Calculations on ZnCdMg₆O₈ (space group #123) (-2% uniaxial strain parallel to [001]) with GGA-PBEsol yield a mean atomic volume of 9.9 Å³/atom.
With GGA-PBE, we obtain for GeSiO4 (space group Imm2) a mean atomic volume of 19.1 Å³/atom.
With GGA-PBEsol, we obtain for defect chalcopyrite HgGa2S4 (space group I-4) (+1% uniaxial strain along [001]) a mean atomic volume of 22.2 Å³/atom. Experimentally, unstrained HgGa2S4 (I-4) has a volume of 22.21 Å³/atom (diffraction).
Calculations on GeSi₃O₈ (space group #71) (biaxial ε∥ = +0.75%, (001) plane) with rigid-ion Morse (force field) yield a mean atomic volume of 8.7 Å³/atom.
Calculations on Gd2Au2Ga6Si3 (space group I4mm) with PBE+U yield a mean atomic volume of 19.5 Å³/atom.
Calculations on 2H-CoAgO₂ (space group #194) (biaxial ε∥ = +1.5%, (0001) plane) with SevenNet-0 (machine-learned potential) yield a mean atomic volume of 11.8 Å³/atom.
Calculations on CuZrSi₂ (space group #129) with GGA-PBEsol yield a mean atomic volume of 15.1 Å³/atom.
With GGA-PBEsol, we obtain for AlFeBi₂Se₆ (space group #146) a mean atomic volume of 24.3 Å³/atom.
With SevenNet-l3i5 (machine-learned potential), we obtain for GeSi₃C₃Sn (space group #156) (at p = 9 GPa) a mean atomic volume of 13.5 Å³/atom.
With PET-OMat-S (machine-learned potential), we obtain for CuInSTe (space group I212121) a mean atomic volume of 26.2 Å³/atom.
Calculations on SiGeC2 (space group P-6m2) with LDA yield a mean atomic volume of 14.3 Å³/atom.
Calculations on Re₃B (space group #63) (-2.4% uniaxial strain parallel to [100]) with GGA-PBE yield a mean atomic volume of 12.4 Å³/atom. In experiments on unstrained Re3B (Cmcm), the volume is 12.21 Å³/atom (diffraction).